DFT results

Within HSE06 hybrid DFT, L21 MnCo2Ge (+1.6% uniaxial strain along [111]) is found to have a theoretical electronic band gap of 0.00 eV. In experiments on unstrained MnCo2Ge (L21 Heusler, Fm-3m), the band gap is 0 eV (metallic, no gap).

Zr4InB2Se in P-6m2 was studied in SevenNet-0 (machine-learned potential), where its formation enthalpy equals -0.83 eV atom⁻¹.

Within DFT-LDA, trigonal In3AsSb2 in P3m1, #156 is found to have a volume of 31.2 Å³ per atom.

Mo4Pt3Ir in Cmm2 was studied in PET-OMat-S (machine-learned potential), where its lowest zone-center optical phonon frequency (negative if imaginary) equals 96.04 1/cm.

tetragonal MgRhCu2 in I-4m2, #119 was studied in r2SCAN meta-GGA, where its electronic density of states near the Fermi level (within about 0.2 eV) equals 0.444 states/eV per atom, its avg. Fermi velocity vF equals 5.332 10⁵ m/s, its direction-averaged Drude plasma frequency equals 5.380 eV, its intraband plasma energy for polarisation parallel to the basal plane equals 5.161 eV, its Drude plasma frequency for light polarized along c equals 5.792 eV and its orientation-averaged ρλ product equals 10.67 10⁻¹⁶ Ω m².

Mg2ZnBN3 in P63/mmc was studied in r2SCAN meta-GGA, where its harmonic average of the effective mass of holes over crystal directions equals 0.474 m_0.

Within PET-MAD-S 1.6 (machine-learned potential), monoclinic CsHgBrICl in P21/m, #11 is found to have a G_VRH of 3.46 GPa, a Young's modulus (Voigt–Reuss–Hill average) of 8.84 GPa, a Γ-point frequency of the computational cell's topmost phonon branch of 235.7 1/cm, a νH of 0.279, a longitudinal sound velocity vl (polycrystalline) of 1.596 km/s and a transverse sound velocity vt of the polycrystalline aggregate of 0.884 km/s.

rhombohedral Al2B3N5 in R3m, #160 was studied in r2SCAN+D3(BJ), where its theoretical electronic band gap equals 3.37 eV.

orthorhombic ordered Hf0.5Zr0.5O2 in Cmmm, #65 (at 9 GPa) was studied in DFT (PBEsol), where its volume equals 12.1 Å³ per atom.

Within DFT-LDA, hexagonal Mo4C2SiGe in P-6m2, #187 is found to have a volume of 12.6 Å³ per atom.

Within SevenNet-l3i5 (machine-learned potential), tetragonal ordered CdS0.6Se0.4 in I-4m2, #119 (+2% uniaxial strain along [001], other dimensions held) (remark: without LO-TO splitting) is found to have a highest phonon wavenumber at q = 0 (without LO–TO splitting) of 254 1/cm.

MgSnSb2 in I-42d was studied in PET-OMAD-S (machine-learned potential), where its volume equals 34.3 Å³ per atom.

Within PET-MAD-S 1.6 (machine-learned potential), tetragonal MgCdSi2As4 in I-4, #82 (-2.4% uniaxial strain along [110]) is found to have a total energy per atom referenced to zero strain of 3.571 meV/atom and a σ (uniaxial, tension positive) of -2.051 GPa.

Within SevenNet-0 (machine-learned potential), monoclinic Ag6CuNiIn4 in Cm, #8 is found to have a G_VRH of 14.98 GPa, a Young's modulus (Voigt–Reuss–Hill average) of 42.32 GPa, a Γ-point frequency of the computational cell's topmost phonon branch of 166.3 1/cm, a mixing enthalpy with respect to Amm2 Ag3CuIn2 and Amm2 Ag3NiIn2 of -3.163 meV/atom, a νH of 0.413 and a longitudinal sound velocity vl (polycrystalline) of 3.292 km/s.

rhombohedral In4BPSb4 in R3m, #160 was studied in DFT (PBEsol), where its volume equals 29.9 Å³ per atom.

cubic TiCo3B in Pm-3m, #221 was studied in HISS, where its lowest zone-center optical phonon frequency (negative if imaginary) equals 161.0 1/cm.